The (010) surface of Au2O3 in Fdd2 (6.4 Å film) was studied in PBE+D4, where its electron affinity equals 6.35 eV.

Zn substituting for Sc in a sheet of BiScSTe2 (25% Zn) was studied in LAK (remark: doubtful), where its work function equals 5.87 eV.

InGaAl₂P₄ in P4̄m2 was studied in PBE0@PBE, where its calculated widest gap near the Fermi level equals 2.930 eV and its calculated gap between filled and empty levels equals 2.930 eV.

The point defect Cl_C in HfTaC₂ in R3̄m (Cl doping level: 7.14%) was studied in PW91, where its density of states within about 0.4 eV of the Fermi level equals 0.242 states/eV per atom.

The point defect Hf_Ti (site 2 of 2) in Ti₃TaSi₈ in C222 (substitution level 1/6) was studied in PET-OMat-S (machine-learned potential), where its substitution energy equals 0.43 eV.

Within PET-OMat-S (machine-learned potential), the point defect Zr_Sn (site 2 of 2) in MoReSn₂S₈ in Pmm2 (substitution level 1/4) (remark: doubtful: it includes the strain energy of another functional's geometry) is found to have a substitution energy of -4.00 eV.

Within DFT-PBE, a 2D slab of Hf₄Se₃S₅ (remark: doubtful: it includes the strain energy of another functional's geometry) is found to have an energy of mixing from HfSe2 and HfS2 as such sheets of 1.087 meV/atom.

The (110) surface of rock-salt ZnO (13.8 Å thick film) was studied in BLYP, where its electron affinity equals 4.97 eV. In the lab, ZnO (P63mc) shows an electron affinity of 4.3 eV.

Within DFT-PBE, a (11-20) film of Ni2AsI (about 8 Å thick (on the ordered crystal's own axes), with Br for the outermost I) is found to have a density of states within about 0.2 eV of the Fermi level of 0.788 states/eV per atom.

Within DFT-PBE, the (001) surface of wulfenite (PbMoO4) in I41/a (12.0 Å film) is found to have an electron affinity of 4.18 eV.

Within DFT-PBEsol, the (110) surface of CdTe (6.9 Å thick film) is found to have a surface energy of 0.29 J/m2.

A 2D slab of monoclinic InSe in C2/m (3-layer-thick film) was studied in PBE0@PBE, where its calculated band gap equals 2.63 eV. Experimentally, InSe (gamma, layered, R3m) has an optical gap of 1.9 eV (few layers, 2 layers, photoluminescence).

Within r2SCAN+D3(BJ), the (101̄0) surface of AlN (13.5 Å thick film) (remark: doubtful: it includes the strain energy of another functional's geometry) is found to have a surface energy of 2.65 J/m2.

Within PBE+D3, the (0001) surface of quartz (SiO₂) in P3₂21 (5.5 Å thick film) is found to have an electron affinity of 4.65 eV. When SiO2 (phase not stated) is measured, the electron affinity is 0.9 eV.

Within GLLB-SC, a 2D slab of HfZrS₄ in C2/m (3-layer-thick film) is found to have a calculated smallest direct gap of 2.105 eV.

InP3O9 in Cc was studied in mBJ, where its mean electron effective mass equals 0.75 m_e.